FeSb2 (Pnnm, no. 58) by DFT (r2SCAN) (remark: doubtful: the gap is so narrow that the bands may be crossed or inverted) -> calculated smallest direct gap 0.369 eV [measured: smallest direct gap 0.13 eV (marcasite, optical conductivity)]
RbCrF6 (R-3, no. 148), under biaxial strain of -3.6% in the (0001) plane, other dimensions fixed by DFT (r2SCAN) -> mean distance to the nearest neighbour 1.898 Å, shortest distance from F to its first shell of neighbours 1.765 Å, longest distance from F to its first shell of neighbours 1.765 Å
CdTl4Sb4Se (R3m, no. 160) by HSE12+SOC (remark: doubtful: the k-points may have missed a band edge, or a crossing of bands) -> calculated smallest direct gap 0.327 eV
NaAgBr6 (R-3, no. 148) by PET-MAD-S 1.6 (machine-learned potential) (remark: without LO-TO splitting) -> highest zone-center phonon 216 cm-1
KRbAuBr3Cl (Pm, no. 6) by hybrid DFT (HSE06) (remark: without LO-TO splitting) -> highest zone-center phonon 236 cm-1
NaLiMgSe2 (P3m1) by PBEsol on HSE06 bands + spin-orbit coupling -> electron mobility at 300 K (mean over directions) 143.5 cm²/(V s), electron mobility at 300 K (in the basal plane) 152.1 cm²/(V s), electron mobility at 300 K (along c) 126.4 cm²/(V s)
ordered Hg0.75Zn0.25Se (I-42m, no. 121) by Stillinger-Weber (force field) (remark: without LO-TO splitting) -> highest zone-center phonon 294 cm-1
Ga4NP3 (P3m1, no. 156) by hybrid DFT (HSE06) (remark: doubtful: it includes the strain energy of another functional's geometry) -> formation energy -0.32 eV/atom
Y3BiO7 (Cmcm) by DFT (PBEsol) -> formation energy -2.82 eV/atom
Sc2SeTe2 (R-3m, no. 166) by hybrid DFT (HSE06) -> calculated band gap 0.86 eV
BaSn2Te3 (P-3m1, no. 164) by AM05 -> volume 35.6 Å³/atom
NiCu5 (P-6m2, no. 187) by DFT (r2SCAN) -> resistivity times mean free path, ρλ (along c) 11.17 10⁻¹⁶ Ω m²
SrAu2GeS2Se2 (C2, no. 5) by DFT (PBEsol) -> formation energy -0.65 eV/atom
CsLi2BiBr6 (R-3, no. 148) by DFT (r2SCAN) -> lattice constant a 7.014 Å, lattice constant c 26.30 Å, density 3.713 g/cm³, mean distance to the nearest neighbour 2.845 Å, shortest distance from Br to its first shell of neighbours 2.742 Å, longest distance from Br to its first shell of neighbours 2.870 Å
In4Al3P4As3 (R3m, no. 160) by hybrid DFT (HSE06) -> calculated smallest direct gap 1.554 eV
Sb2SnSe5 (P1, no. 1), under biaxial strain of -2.4% in the (001) plane, other dimensions fixed by rVV10 -> energy relative to the unstrained cell 4.269 meV/atom, mean in-plane stress, positive in tension -0.921 GPa
YZnP (P-6m2) by optPBE-vdW -> volume 18.9 Å³/atom
Ga3NAs2 (I-4m2, no. 119), (001) in-plane biaxial strain of +1.5% by DFT (r2SCAN) (remark: without LO-TO splitting) -> highest zone-center phonon 437 cm-1
NbMo2Si6 (C222, no. 21), (001) in-plane biaxial strain of -2% by DFT (LDA) -> density of states within about 0.2 eV of the Fermi level 0.305 states/eV per atom
ordered Cd0.5Mg0.5S0.5Se0.5 (R3m, no. 160), (0001) in-plane biaxial strain of +0.75% by DFT (r2SCAN) -> lowest optical phonon at the zone centre (negative if imaginary) 31.59 cm⁻¹, mean electronic relative permittivity 4.920, long-wavelength refractive index (mean over directions) 2.218
Ag2HgCl2Br2 (C2, no. 5) by GFN1-xTB (tight binding) (remark: doubtful: it relaxed to a cell whose proportions differ from the given one's by over 8%) -> calculated smallest direct gap 3.035 eV
B2PSb (C2/m, no. 12) by DFT (r2SCAN) (remark: without LO-TO splitting) -> highest zone-center phonon 454 cm-1
Ta3Mo3Al2C4 (P-3m1, no. 164) by hybrid DFT (HSE06) -> formation energy -0.37 eV/atom
MnFe2Ge (Fm-3m, no. 225) by RPA@PBEsol (remark: doubtful: it includes the strain energy of another functional's geometry) -> formation energy -0.08 eV/atom
ordered Cd0.2Zn0.8O (R3m, no. 160), (0001) in-plane biaxial strain of +3% by hybrid DFT (HSE06) -> calculated smallest direct gap 1.781 eV, energy relative to the unstrained cell 14.90 meV/atom, mean in-plane stress, positive in tension 6.072 GPa
Mg2Pd3Sb (P-3m1, no. 164) by DFT (r2SCAN) -> density of states within about 0.2 eV of the Fermi level 0.327 states/eV per atom
ScZrCuZn (P4mm, no. 99) by DFT (PBEsol) -> density of states within about 0.2 eV of the Fermi level 1.092 states/eV per atom, mean Fermi velocity 2.075 10⁵ m/s, spin polarisation near the Fermi level 0.79 %, shear modulus (Hill average) 27.67 GPa, Young's modulus (Hill average) 76.26 GPa, elastic constant C11 120.5 GPa
CdZn4Se3Te2 (Imm2) by MVS (remark: doubtful) -> hole mass (harmonic mean over directions) 0.379 m_e
CsKTiF6 (P312) by PET-MAD-S 1.6 (machine-learned potential) -> shear modulus (Hill average) 5.62 GPa, Young's modulus (Hill average) 15.30 GPa, elastic constant C11 35.47 GPa, elastic constant C12 27.15 GPa, elastic constant C13 13.33 GPa, elastic constant C33 15.39 GPa
TaAuCo (P63/mmc) by WC (remark: doubtful) -> density of states within about 0.2 eV of the Fermi level 0.763 states/eV per atom
MgTe (F-43m), -2% uniaxial strain along [110] by DFT (PBEsol) (remark: without LO-TO splitting) -> highest zone-center phonon 243 cm-1 [measured: unstrained MgTe (phase not stated): zone-centre TO phonon 235 cm⁻¹ (300 K, Raman spectroscopy)]
In2N (P6_3mc, no. 186) by HSE12 -> density of states within about 0.2 eV of the Fermi level 0.174 states/eV per atom